Simulation summary

Task: estimate the r²SCAN+rVV10 result for K₃OsN₃ (R3̄c, no. 167).
Answer: net magnetization 0.00 μ_B/atom

Q: What does PBE0 give for CsNbF₆ (cesium hexafluoroniobate(V)) (P3m1, no. 156)?
A: The calculated electronic band gap is 8.63 eV.

Q: What does r²SCAN+rVV10 give for Li₂BeGeO₄ (P2₁/c, no. 14)?
A: The mass density is 3.51 g/cm³, the decomposition energy (negative if stable) is 23 meV per atom and the cohesive energy is 5.21 eV/atom.

Q: What does r²SCAN+U give for K₁₃Fe₄O₁₇ (P1̄, no. 2)?
A: The E_form is -1.44 eV/atom.

Task: estimate the DFT (PBEsol) result for Ti₆TlBi (Pm3̄, no. 200).
Answer: mass density 8.19 g/cm³ and density of states at the Fermi energy 1.73 per eV per atom

Measurements on GdMg (Pm-3m) find a net moment of 2.5 μB/atom (roughly, the net moment of a canted state, at a low temperature, by magnetisation measurements).
Q: What does r²SCAN+rVV10 give for GdMg (P4/mmm, no. 123)?
A: The net magnetization is 0.00 μ_B/atom.

Q: What does r2SCAN meta-GGA give for HfTa₄C₅ (tetratantalum hafnium pentacarbide) (P6₃/mmc, no. 194)?
A: The net magnetization is 0.00 μ_B/atom.

Task: estimate the r2SCAN meta-GGA result for Ca₂CrOsO₆ (P2₁/m, no. 11).
Answer: calculated electronic band gap 0.75 eV

Task: estimate the PBE+D3 result for SeOBr₂ (selenium oxydibromide) (P1̄, no. 2).
Answer: net magnetization 0.00 μ_B/atom

Q: What does r2SCAN meta-GGA give for CaEr₆Rh₂Po₂ (Imm2, no. 44) (element: F)?
A: The magnitude of the volume change per added F atom is 2.5 Å³.

Q: What does r2SCAN meta-GGA give for SrZrF₆ (strontium hexafluorozirconate) (Cmme, no. 67)?
A: The volume is 13.8 Å³/atom.

Task: estimate the HSE06 hybrid DFT result for HgB2S4 (P-1).
Answer: calculated minimum vertical gap between the valence and conduction bands 3.70 eV

Q: What does r²SCAN+rVV10 give for Mn₂ScO₄H (P2/c, no. 13)?
A: The mass density is 4.04 g/cm³, the decomposition energy (negative if stable) is 37 meV per atom and the cohesive energy is 5.47 eV/atom.

Task: estimate the HSE06 hybrid DFT result for CuB₅S₄ (I4̄, no. 82).
Answer: calculated electronic band gap 2.39 eV

Task: estimate the vdW-DF-cx result for Na₂PtSe₂ (Cmc2₁, no. 36).
Answer: E_form -0.79 eV/atom

Task: estimate the DFT (PBE) result for Cs₂PtS₂ (Immm, no. 71).
Answer: E_form -0.92 eV/atom

In experiments on Ca2ZnN2 (I4/mmm), the smallest direct gap is 1.9 eV (crystalline Ca2ZnN2, powder).
Task: estimate the evGW0 from r²SCAN result for Ca₂ZnN₂ (I4/mmm, no. 139).
Answer: lowest direct quasiparticle bandgap at the evGW₀ level 2.44 eV

Q: What does r2SCAN meta-GGA give for MgTa₂S₄ (C2/m, no. 12)?
A: The calculated electronic band gap is 0.00 eV.

Task: estimate the r2SCAN meta-GGA result for Cs₂CaO₂ (Ibam, no. 72).
Answer: mass density 4.55 g/cm³, decomposition energy (negative if stable) 97 meV per atom and cohesive energy 3.69 eV/atom

Q: What does r²SCAN+U give for MnSnO₄ (I4₁md, no. 109)?
A: The max. AM spin splitting is 0.16 eV, the avg. altermagnetic splitting ΔE_avg is 0.037 eV and the energy of the lowest non-altermagnetic order relative to the lowest altermagnetic order is 0.0 meV per magnetic atom.

Q: What does r²SCAN+rVV10 give for VOBr2 (Imm2)?
A: The highest magnetic moment on any atom is 0.71 Bohr magnetons, the saturation magnetic polarisation Js is 0.00 T and the E(lowest non-FM order) − E(FM) is -4 meV per magnetic atom.

Q: What does r2SCAN meta-GGA give for Zr₃O₄S₂ (I4/mmm, no. 139)?
A: The E_form is -3.08 eV/atom.

Q: What does r2SCAN meta-GGA give for NaCuO₂ (sodium cuprate(III)) (Fd3̄m, no. 227)?
A: The net magnetization is 0.50 μ_B/atom.

Q: What does r2SCAN meta-GGA give for KRh6Ge4 (P-6m2)?
A: The E_form is -0.48 eV/atom.

Task: estimate the r²SCAN+U result for Be2FeF7 (Cmmm).
Answer: net magnetization 0.00 μ_B/atom

Task: estimate the DFT (PBEsol) result for Rb₃(OH)₃·2H₂O (Pm, no. 6).
Answer: calculated minimum vertical gap between the valence and conduction bands 3.30 eV

As measured, MnTe (P63/mmc) has a cohesive energy of 585 kJ/mol, or 3.03 eV per atom (heats of formation). As measured, MnTe (hexagonal, P63/mmc) has a density of 6 g/cm³ (298 K).
Task: estimate the r²SCAN+rVV10 result for zinc-blende manganese monotelluride.
Answer: mass density 4.91 g/cm³ and cohesive energy 3.52 eV/atom

Task: estimate the r²SCAN+U result for BiFeF₆ (R3̄, no. 148).
Answer: mass density 5.18 g/cm³

Task: estimate the r2SCAN meta-GGA result for Pd₂CuCd (Fm3̄m, no. 225).
Answer: compression modulus 147 GPa

Task: estimate the r2SCAN meta-GGA result for NaRu₂As₂ (I4/mmm, no. 139) (no spin).
Answer: modulus of elasticity in shear 39 GPa and Young's modulus of elasticity 100 GPa

When SrHfO3 (Pnma) is measured, the band gap is 6.1 eV (film, spectroscopic ellipsometry).
Task: estimate the DD-r²SCANH with spin-orbit coupling result for SrHfO3 (Pnma).
Answer: calculated electronic band gap 6.86 eV

Task: estimate the r2SCAN meta-GGA result for Ba2LaAuO6 (C2/m).
Answer: E_form -2.26 eV/atom